Simulation summary

rev-vdW-DF2 predicts that antifluorite Li2Te in Fm-3m (remark: without LO-TO splitting) has a top zone-centre optical mode of 313 cm⁻¹. PBEsol predicts that Ga6AlBi7 in R3m (remark: without LO-TO splitting) has a top zone-centre optical mode of 282 cm⁻¹. MACE-MPA-0 (machine-learned potential) gives La4Pd3O8 in I4/mmm (remark: without LO-TO splitting) a top zone-centre optical mode of 546 cm⁻¹. MACE-MPA-0+D3(BJ) (machine-learned potential) predicts that CdI2-type vanadium(II) iodide (+3% uniaxial strain along [1-100], other dimensions held) (remark: without LO-TO splitting) has a top zone-centre optical mode of 210 cm⁻¹. PET-OMat-S (machine-learned potential) predicts that Fe9Ge in C2/m (at 10 GPa) (remark: without LO-TO splitting) has a top zone-centre optical mode of 364 cm⁻¹. r2SCAN gives Zn3S2Te in P3m1 (remark: without LO-TO splitting) a top zone-centre optical mode of 331 cm⁻¹. HSE06 predicts that calcium molybdenum oxide in P21/c (remark: without LO-TO splitting) has a top zone-centre optical mode of 1001 cm⁻¹. In experiments on CaMoO4 (I41/a), the highest zone-centre phonon is 877 cm⁻¹ (Raman spectroscopy). PET-OMAD-S (machine-learned potential) gives B2 ruthenium monosilicide (-3.6% uniaxial strain along [111]) (remark: without LO-TO splitting) a top zone-centre optical mode of 333 cm⁻¹. optB88-vdW predicts that SrPdSb in P63/mmc (remark: without LO-TO splitting) has a top zone-centre optical mode of 189 cm⁻¹. SevenNet-l3i5 (machine-learned potential) gives ordered SrTe0.25Se0.75 in P4/mmm (remark: without LO-TO splitting) a top zone-centre optical mode of 141 cm⁻¹. r2SCAN predicts that Na2Pb2S3 in C2/m (+1.5% uniaxial strain along [001], other dimensions held) (remark: without LO-TO splitting) has a top zone-centre optical mode of 254 cm⁻¹. PET-OMat-S (machine-learned potential) gives Cd5MgSTe5 in P3m1 (remark: without LO-TO splitting) a top zone-centre optical mode of 265 cm⁻¹. r2SCAN gives ScPt2Zn in I4/mmm (-1.5% uniaxial strain along [100]) (remark: without LO-TO splitting) a top zone-centre optical mode of 272 cm⁻¹. r2SCAN predicts that ordered CdS0.25Se0.25Te0.5 in P3m1 (remark: without LO-TO splitting) has a top zone-centre optical mode of 268 cm⁻¹. r2SCAN+D4 gives cristobalite-type PNO in I212121 (-0.8% uniaxial strain along [100]) (remark: without LO-TO splitting) a top zone-centre optical mode of 1276 cm⁻¹. PET-MAD-S 1.6 (machine-learned potential) predicts that TiTaMnNi in F-43m (remark: without LO-TO splitting) has a top zone-centre optical mode of 256 cm⁻¹. PBEsol gives HgIn4P4Se in R3m (remark: without LO-TO splitting) a top zone-centre optical mode of 323 cm⁻¹. HSE06 gives TaVNi6 in Cmmm (remark: without LO-TO splitting) a top zone-centre optical mode of 287 cm⁻¹. PBEsol gives ordered In0.25Al0.75P0.25As0.75 in Pmm2 (-3% uniaxial strain along [010]) (remark: without LO-TO splitting) a top zone-centre optical mode of 421 cm⁻¹. r2SCAN predicts that MgHgS2 in R-3m (remark: without LO-TO splitting) has a top zone-centre optical mode of 389 cm⁻¹. PET-OMat-S+D3(BJ) (machine-learned potential) gives gallium monoarsenide (+1.2% uniaxial strain along [111]) (remark: without LO-TO splitting) a top zone-centre optical mode of 262 cm⁻¹. Experiment gives unstrained GaAs (F-43m) a highest zone-centre phonon of 267.5 cm⁻¹ (zone-centre TO phonon). PBEsol predicts that Mg3Pt2Au in P4/mmm (+1.5% biaxial strain in the (110) plane, other dimensions held) (remark: without LO-TO splitting) has a top zone-centre optical mode of 302 cm⁻¹. PET-OMAD-S (machine-learned potential) gives ordered Sc0.625Al0.375N in Immm (remark: without LO-TO splitting) a top zone-centre optical mode of 694 cm⁻¹. r2SCAN predicts that TaVIr6Al4 in I4/mmm (+2.4% uniaxial strain along [001], other dimensions held) (remark: without LO-TO splitting) has a top zone-centre optical mode of 379 cm⁻¹. r2SCAN+rVV10 predicts that Sn2P2Te5 in P-3m1 (remark: without LO-TO splitting) has a top zone-centre optical mode of 251 cm⁻¹. r2SCAN predicts that Pb3MgSe4 in R-3m (remark: without LO-TO splitting) has a top zone-centre optical mode of 232 cm⁻¹. r2SCAN predicts that TiCuZnIn in Pmmm (remark: without LO-TO splitting) has a top zone-centre optical mode of 274 cm⁻¹. PET-OMat-S (machine-learned potential) gives CoMoF6 in R-3 (remark: not the ground state; without LO-TO splitting) a top zone-centre optical mode of 630 cm⁻¹. HSE06 gives Na2MgSiTe4 in I-42m (on the lattice of Na2MgSiSe4) (remark: without LO-TO splitting) a top zone-centre optical mode of 384 cm⁻¹. PBEsol gives WTiN in C2/m (remark: without LO-TO splitting) a top zone-centre optical mode of 651 cm⁻¹. SOGGA predicts that Rb2CaMgSb2 in P-4m2 (remark: without LO-TO splitting) has a top zone-centre optical mode of 220 cm⁻¹. SevenNet-l3i5 (machine-learned potential) gives AgCuBr6 in R-3 (remark: doubtful: it relaxed to a cell whose proportions differ from the given one's by over 8%; without LO-TO splitting) a top zone-centre optical mode of 191 cm⁻¹.